When a (11-20) slab of ScAlO3 (scandium aluminate) (space group R3c, #161) (7.5 Å film) is calculated with LDA, the specific surface energy is 1.81 J m⁻².
When a (010) slab of Li4Cl3Br (space group C2/m, #12) (9.1 Å film) is calculated with HSE06@PBE, the calculated minimum direct band gap is 5.879 eV.
We ran r²SCAN on a (110) slab of NiCu5 (space group C2/m, #12) (9.8 Å film) (remark: doubtful: it includes the strain energy of another functional's geometry) and found that its specific surface energy is 1.92 J m⁻².
We ran PBE on LaRhGe3 (space group I4mm, #107) and found that its a-axis lattice constant is 4.462 Å, its cell length c is 10.17 Å, its crystallographic density D_x is 7.543 g cm⁻³, its mean nearest-neighbour (NN) spacing is 2.605 Å and its minimum interatomic distance is 2.421 Å. Measurements on LaRhGe3 (I4mm) find a = 4.419, c = 10.049 Å (body-centred tetragonal, non-centrosymmetric, 300 K, powder XRD).
We ran PBE on the (100) surface of WMo (space group Cmmm) (7.9 Å film) and found that its work function Φ is 4.04 eV.
We ran LDA on substitutional Bi on the Se site (next to 2 Hf and 1 Ta) in a sheet of HfTaSe4 (12.5% Bi) (remark: doubtful) and found that its work function Φ is 5.13 eV.
We ran PBEsol on WSnTe4 (space group Imma) and found that its elastic Debye temperature θ_D is 147.3 K.
When a (10-11) slab of ilmenite-type sodium niobium oxide (space group R-3, #148) (4.5 Å film) is calculated with HSE06+D3(BJ), the calculated minimum direct band gap is 5.490 eV. In the lab, bulk NaNbO3 (Pbcm) shows a smallest direct gap of 4.45 eV (295 K, spectroscopic ellipsometry).
When ZrNbO4 (space group P-4m2) is calculated with LDA (remark: doubtful), the electronic DOS in a window of about ±0.4 eV centered on the Fermi energy is 0.504 states/eV per atom.
We ran r²SCAN on a (11-20) slab of PbSnSeTe (space group R3m, #160) (8.8 Å film) and found that its ionization potential is 4.68 eV.
When Co2NiSi6 (space group P-3m1, #164) is calculated with PBEsol, the electronic DOS in a window of about ±0.2 eV centered on the Fermi energy is 0.223 states/eV per atom.
When substitutional Pt on the Ni site (16-fold site) in C15b HfNi5 (1 in 20) is calculated with PBE (remark: doubtful: it includes the strain energy of another functional's geometry), the energy of substitution is -1.04 eV.
When Mg3Zn2CdTe6 (space group Cm, #8) is calculated with GLLB-SC, the average electron effective mass is 0.14 m₀.
When neutral Pt on the Se site in SnPtS2Se2 (space group P2/m, #10) (24-atom cell, from the pure elements) is calculated with r²SCAN+D3(BJ), the E_form is 1.56 eV.
When a (110) slab of TiTaSi4 (space group F222, #22) (4.2 Å film) is calculated with PBE, the work function Φ is 4.08 eV.
We ran vdW-DF-cx on the (111) surface of Li2O (space group Fm-3m) (13.4 Å film) and found that its specific surface energy is 0.76 J m⁻².
When a (001) slab of spinel titanium(IV) sulfide (7.2 Å film) is calculated with PBE, the specific surface energy is 0.37 J m⁻².
When a (11-20) slab of PbSnSTe (space group R3m, #160) (6.5 Å film) is calculated with PBEsol, the ionization potential is 4.41 eV.
We ran PBE on TiO2 (space group P42/nmc) (remark: doubtful) and found that its reciprocal of the direction-averaged inverse hole effective mass is 1.175 m₀. When TiO2 (anatase, I41/amd) is measured, the hole mass is 0.8 m_e.
We ran PBE+D3(BJ) on substitutional P on the S site (next to 3 Ti) in TiMoS4 (space group P-6m2, #187) (1 in 16) and found that its energy of substitution is 2.25 eV.
We ran AM05 on a neutral Ga-site vacancy (site 2 of 3) in Ga5Al2Sb7 (space group Imm2, #44) (28-atom cell, from the pure elements) (remark: doubtful: it includes the strain energy of another functional's geometry) and found that its E_form is 2.09 eV.
When substitutional Cl on the Br site in antifluorite potassium hexabromoosmate(IV) (1 in 24) is calculated with r²SCAN, the spin polarization near E_F is -96.16 %, the net spin magnetization integrated over the cell is 8 Bohr magnetons and the largest local spin magnetic moment μ_spin is 1.571 Bohr magnetons.
We ran r²SCAN on a neutral K vacancy in K2SbNbO6 (space group Pmm2) (40-atom cell) (remark: doubtful: the moment doesn't fit the electron count, so bands are partly filled on this k-mesh) and found that its net spin magnetization integrated over the cell is 0.697 Bohr magnetons and its largest local spin magnetic moment μ_spin is 0.051 Bohr magnetons.
When the (111) surface of cubic SrF2 (space group Fm-3m) (13.5 Å film) is calculated with PBE, the electron affinity χ is 1.36 eV.
When the (10-10) surface of NiPt (space group R-3m) (4.7 Å film) is calculated with PBE, the calculated band gap E_g is 0.00 eV. In experiments on bulk Pt0.5Ni0.5 (alloy, disordered fcc, Fm-3m), the band gap is 0 eV (a metal, no gap).
When a (001) slab of fcc platinum (6.0 Å film) is calculated with WC (remark: doubtful: it includes the strain energy of another functional's geometry), the specific surface energy is 2.23 J m⁻². As measured, Pt (Fm-3m) has a mean surface energy of 2.28 J/m² (solid at melting point).
We ran PBEsol on a (010) slab of GdYGe2 (space group Amm2, #38) (4.3 Å film) and found that its specific surface energy is 1.79 J m⁻².
We ran GFN1-xTB (tight binding) on SiGe3 (space group P-4m2) and found that its bulk modulus B is 73 GPa.
When a (010) slab of AgCuS (silver copper sulfide) (space group Cmcm, #63) (13.5 Å film) is calculated with HSE06, the calculated band gap E_g is 1.14 eV. Measurements on bulk AgCuS (room-temperature orthorhombic (beta), Cmc21) find a band gap of 1.25 eV (powder, 300 K, diffuse reflectance).
We ran PBEsol on the (110) surface of InTe (space group Fm-3m) (8.7 Å film) and found that its mean nearest-neighbour (NN) spacing is 2.978 Å, its slab thickness between the outermost nuclei is 7.106 Å and its minimum interatomic distance is 2.975 Å.
We ran PBEsol on a (100) slab of MnGaGe (space group P4/nmm, #129) (5.9 Å film) and found that its net spin moment is 0.97 μB per atom.
We ran r²SCAN on a neutral N-site vacancy (site 5 of 5) in Ga3Al3N5P (space group P3m1, #156) (36-atom cell) and found that its average outward displacement of the defect's nearest neighbors is -0.069 Å and its maximum host-atom displacement Δr_max is 0.102 Å.